Computed values

We ran HSE06 hybrid DFT on Mg2Co3CrS8 [R-3m, No. 166] and found that its calculated electronic band gap is 1.9 eV. When CaY4Si3O13 [P6_3, No. 173] is calculated with HSE06 hybrid DFT, the calculated electronic band gap is 6.4 eV. We ran r2SCAN+U on Sr3Mn2AlO9 [P-3m1] and found that its calculated electronic band gap is 0.0 eV. When ordered LiHf0.5Ti0.5IrGe [P-4m2, No. 115] is calculated with HSE06 hybrid DFT, the calculated electronic band gap is 1.8 eV. When Tl4CdI6 [P4/mnc, No. 128] is calculated with HSE06 hybrid DFT, the calculated electronic band gap is 2.6 eV. Measurements on it find an optical gap of 2.8 eV (at an unstated temperature). When Cu2AsPO7 [Cm] is calculated with HSE06 hybrid DFT, the calculated electronic band gap is 4.2 eV. We ran r2SCAN meta-GGA on La3CoSn [Pm-3m, No. 221] and found that its calculated electronic band gap is 0.0 eV. When CoMnB2O5 [P-1, No. 2] is calculated with HSE06 hybrid DFT, the calculated electronic band gap is 4.4 eV. When TlVF4 [P2_1/m, No. 11] is calculated with HSE06 hybrid DFT, the calculated electronic band gap is 3.5 eV. When MnPd6Sb2 [C2/m, No. 12] is calculated with r2SCAN meta-GGA, the calculated electronic band gap is 0.0 eV. We ran HSE06 hybrid DFT on C20H28N6O6 [P-1] and found that its calculated electronic band gap is 4.1 eV. We ran r2SCAN meta-GGA on SrCoZn3 [Pm-3m, No. 221] and found that its calculated electronic band gap is 0.0 eV. When C14H10Br2N2 [P21/c] is calculated with HSE06 hybrid DFT, the calculated electronic band gap is 3.0 eV. We ran HSE06 hybrid DFT on BaSrP2O7 [Pnma, No. 62] and found that its calculated electronic band gap is 7.0 eV. We ran r2SCAN meta-GGA on Sr2PtAgAl4 [Amm2, No. 38] and found that its calculated electronic band gap is 0.0 eV. When Mn4Se2S3 [C2/m] is calculated with HSE06 hybrid DFT, the calculated electronic band gap is 0.0 eV. We ran HSE06 hybrid DFT on Gd2GeI2 [P-3m1, No. 164] and found that its calculated electronic band gap is 0.5 eV. We ran HSE06 hybrid DFT on KMoTeO6 [P-31c] and found that its calculated electronic band gap is 1.8 eV. We ran r2SCAN meta-GGA on Pd13Pt2 [P-1, No. 2] and found that its calculated electronic band gap is 0.0 eV. When LiNbO3 [C2/c] is calculated with HSE06 hybrid DFT, the calculated electronic band gap is 5.2 eV. In experiments on LiNbO3 (R3c), the optical gap is 3.8 eV (single crystal, approximate, absorption edge at 330 nm). When aluminum arsenate [P3_121, No. 152] is calculated with HSE06 hybrid DFT, the calculated electronic band gap is 6.3 eV. We ran HSE06 hybrid DFT on CuMgPt2O6 [Cmmm] and found that its calculated electronic band gap is 2.3 eV. When CsPrCr2O8 [P-3m1] is calculated with HSE06 hybrid DFT (remark: 4f levels left out), the calculated electronic band gap is 4.1 eV. We ran HSE06 hybrid DFT on Sr3CeTh2As6 [C2/m] and found that its calculated electronic band gap is 0.9 eV.